Simulation summary

A (11-20) slab of indium mononitride (InN) (5.4 Å thin film) was studied in GGA-PBEsol, where its electron affinity equals 4.9 eV. As measured, InN (P63mc) has an electron affinity of 5.8 eV.
An ultrathin sheet of tungsten(VI) sulfide (WS3) [P4/ncc] (2 monolayers) was studied in rev-vdW-DF2, where its electron affinity equals 4.9 eV.
A (11-20) slab of CuPt-ordered In0.5Al0.5P (8.0 Å thin film) was studied in HSE06@PBE, where its electron affinity equals 3.8 eV.
An ultrathin sheet of cadmium dichloride (CdCl2) [R-3m] (3 monolayers) was studied in r2SCAN meta-GGA, where its electron affinity equals 4.1 eV.
Within GGA-PBE, a (110) slab of chalcopyrite zinc tin diphosphide [I-42d] (4.0 Å thin film) is found to have an electron affinity of 4.1 eV. As measured, ZnSnP2 (chalcopyrite, I-42d) has an electron affinity of 4.25 eV.
A (010) slab of m-lithium zirconium oxide (9.1 Å thin film) was studied in BLYP, where its electron affinity equals 2.1 eV.
A (110) slab of zinc monoselenide (ZnSe) (11.9 Å thin film) was studied in GGA-PBEsol, where its electron affinity equals 4.0 eV. When the (110) surface of ZnSe (F-43m) is measured, the electron affinity is 4.12 eV ((110) face, photoemission ionisation energy minus band gap).
The (110) surface of CdO [F-43m] (3.5 Å film) was studied in DFT-LDA, where its electron affinity equals 5.1 eV.
A (11-20) slab of BeSiP2 [R3m] (9.0 Å thin film) was studied in PBE+D3, where its electron affinity equals 5.1 eV.
Within GGA-PBE, a (11-20) slab of wurtzite beryllium monoxide [P6_3mc] (5.4 Å thin film) is found to have an electron affinity of 0.6 eV. Measurements on BeO (P63mc) find an electron affinity of 1.5 eV.
Within r2SCAN meta-GGA, the (010) surface of α-PbF2 [Pnma] (3.9 Å film) is found to have an electron affinity of 2.0 eV.
A film, in (010) orientation, of zirconium(IV) oxide (ZrO2) (thickness ≈ 8 Å) was studied in GGA-PBE, where its electron affinity equals 1.7 eV.
A (0001) slab of low quartz (silicon(IV) oxide) (10.9 Å thin film) was studied in HSEsol, where its electron affinity equals 4.3 eV. Experimentally, SiO2 (amorphous) has an electron affinity of 0.9 eV (300 K, approximate).
A (100) slab of SnSi2Ge3 [I-4m2] (hydrogen-terminated film, 4.1 Å thick) was studied in HSE06@PBE, where its electron affinity equals 2.9 eV.
An ultrathin sheet of InSbSe3 [R3m] (2 monolayers) was studied in rVV10 (remark: doubtful), where its electron affinity equals 5.5 eV.
An ultrathin sheet of Bi2InSbTe3Se3 [Cm] (2 monolayers) was studied in PBE+D3(BJ) (remark: doubtful), where its electron affinity equals 4.7 eV.